rhombohedral BFO (space group R3c), +0.75% (0001) biaxial strain by PBEsol → maximum spin magnetic moment on a single atom 3.621 μ_B, elastic strain energy 1.143 meV/atom, average in-plane normal stress (+ tensile, − compressive) 2.276 GPa [experiment: unstrained BiFeO3 (rhombohedrally distorted perovskite, R3c): ordered moment = 4.11 μB (single crystal, for Fe)]
RbLiTa<sub>2</sub>O<sub>6</sub> (space group Pmm2), uniaxial ε_[100] = +2%, ε<sub>⊥</sub> = 0 by PBEsol → axial stress under uniaxial loading (tensile positive) 7.264 GPa
TlTaO<sub>4</sub> (space group Cmc2<sub>1</sub>), +1.6% (001) biaxial strain by PBE → d<sub>max</sub> from Tl to its first coordination shell 2.475 Å, relative change in the (001) interplanar spacing -0.865 %
ordered Hf<sub>0.5</sub>Zr<sub>0.5</sub>O<sub>2</sub> (space group P-4m2), -1% (001) biaxial strain by PBE → cell volume per atom 11.2 Å³ per atom
ordered MnSi<sub>0.5</sub>Ge<sub>0.5</sub> (space group P2<sub>1</sub>), +1.12% shear deformation between [100] and [010] by PBE → total magnetic moment per atom 0.50 μB per atom [experiment: unstrained MnSi0.5Ge0.5 (alloy, B20 cubic chiral, P213): saturation moment per atom = 0.5 μB (high-field magnetization)]
ordered Mg<sub>0.5</sub>Cd<sub>0.5</sub>Ag (space group Fm-3m) by PBEsol → bulk modulus K 86 GPa
Al3BN4 (space group P-43m) by HSE06@PBE → calculated minimum vertical band gap 4.674 eV
3R-cuprous aluminate, +1.6% (0001) biaxial strain by PBE (remark: doubtful) → hole effective mass (harmonic mean over directions) 2.833 m_0 [experiment: unstrained CuAlO2 (delafossite 3R, R-3m): hole mass = 0.6 m_e (single crystal, in the basal plane, 300 K, ARPES)]
PbBi (space group P-6m2) by LAK → calculated band gap 0.00 eV
HfSSe (space group P3m1) by rev-vdW-DF2 → cell volume per atom 23.5 Å³ per atom
W3Mo2Si10 (space group C2/m), +1% uniaxial strain along [010] by SevenNet-0 (machine-learned potential) → elastic strain energy 0.673 meV/atom, axial stress under uniaxial loading (tensile positive) 1.547 GPa
ZrNbNi2 (space group Pm), -1.2% uniaxial strain along [010] by r²SCAN → unit-cell edge length a 3.215 Å, lattice parameter b 3.925 Å, length of lattice vector c 5.146 Å, density ρ 8.107 g/cc, mean distance to the closest neighbouring atom 2.556 Å, smallest first-neighbour distance of niobium 2.593 Å
Co<sub>2</sub>Ti<sub>2</sub>SiGe (space group P-6m2), cell parameters taken from Co<sub>2</sub>Ni<sub>2</sub>SiGe by r²SCAN → total magnetic moment per atom 0.67 μB per atom
CdMnS<sub>2</sub> (space group C2/m), +3% biaxial strain parallel to (001), zero out-of-plane strain by PBE → maximum spin magnetic moment on a single atom 4.288 μ_B, elastic strain energy 16.51 meV/atom, average in-plane normal stress (+ tensile, − compressive) 4.438 GPa
ordered PbTe<sub>0.5</sub>Se<sub>0.5</sub>, 2D slab by r²SCAN → calculated band gap 1.37 eV
Sn<sub>4</sub>PbGe<sub>5</sub> (space group R3m) by rSCAN → calculated band gap 0.00 eV
NbOs<sub>2</sub> (space group Fd-3m) by PET-OMat-S (machine-learned potential) → cell volume per atom 16.3 Å³ per atom
ReIrCu2As6 (space group R-3), at 4 GPa by PBEsol → DOS near E<sub>F</sub> (about ±0.2 eV) 0.607 states/eV per atom
ordered Mg<sub>0.5</sub>Zn<sub>0.5</sub>O (space group P4mm) by r²SCAN → unit-cell edge length a 2.999 Å, length of lattice vector c 12.71 Å, density ρ 5.302 g/cc, mean distance to the closest neighbouring atom 2.107 Å, smallest separation between any zinc atom and another atom 2.120 Å
GaAlAsSb (space group I212121) by LDA → lowest optical phonon frequency at Γ (imaginary shown as negative) 69.83 cm⁻¹
MgZn<sub>5</sub>O<sub>6</sub> (space group Cm) by MACE-MPA-0+D3(BJ) (machine-learned potential) → bulk modulus K 139 GPa
SiGe5N8 (space group Pm), -2% biaxial strain in the (010) plane by TPSS → calculated minimum vertical band gap 2.963 eV
rutile titania, +1.5% shear deformation between [001] and [100] by rev-vdW-DF2 (remark: doubtful: the cell may not be fully relaxed) → conduction-band effective mass 0.85 m_0 [experiment: unstrained TiO2 (anatase, I41/amd): electron mass = 1 m_e (smallest effective mass, slightly oxygen-deficient)]
SrAg<sub>2</sub>Si<sub>2</sub> (space group I4/mmm), P = 2 GPa by PBE → DOS near E<sub>F</sub> (about ±0.2 eV) 0.291 states/eV per atom
Y<sub>2</sub>InGaN<sub>4</sub> (space group R3m) by HSE06 → calculated band gap 2.10 eV
ordered W<sub>0.75</sub>Mo<sub>0.25</sub>O<sub>3</sub> (space group Pmm2), uniaxial [010] strain of +1.6% by PET-OMAD-S (machine-learned potential) → cell volume per atom 14.0 Å³ per atom
LiPtAgGa (space group F-43m) by PET-OMAD-S (machine-learned potential) (remark: without LO-TO splitting) → highest phonon wavenumber at q = 0 (without LO–TO splitting) 350 cm⁻¹
Pb4S3Se (space group Imm2) by LDA (remark: doubtful) → hole effective mass (harmonic mean over directions) 0.181 m_0
zinc-blende InSb (space group F-43m) by LAK → cell volume per atom 37.7 Å³ per atom [experiment: volume = 33.98 Å³/atom (diffraction)]
DyRe<sub>2</sub>Fe<sub>10</sub> (space group Immm) by PBE → unit-cell edge length a 4.687 Å, lattice parameter b 8.444 Å, length of lattice vector c 8.609 Å
Zr2TiNbC2Si2 (space group Pmm2) by PBEsol → calculated band gap 0.00 eV
nickel monoaluminide (space group R-3m), +0.8% (0001) biaxial strain by PET-OMat-S (machine-learned potential) (remark: without LO-TO splitting) → highest phonon wavenumber at q = 0 (without LO–TO splitting) 336 cm⁻¹